Calculated properties

Pt2Nb2Sr (#139) | r²SCAN | density of states N(E) averaged over approximately E_F ± 0.2 eV: 1.023 states/eV per atom
zinc-blende AlAs (F-43m), +1% biaxial strain in the (111) plane | PBEsol+D4 | average volume per atom: 23 Å³ per atom [experiment: unstrained AlAs (F-43m): volume 22.67 Å³/atom (diffraction)]
ScYSbAsO8 (#119) | HSE06 | calculated energy band gap: 4.7 eV
Na2Ag3F4Br (Cm) | LDA (remark: doubtful: the cell and its end members may not have kept one structure) | mixing enthalpy with respect to I4/m Ag5F4Br and I4/m Na5F4Br: -6.311 meV atom⁻¹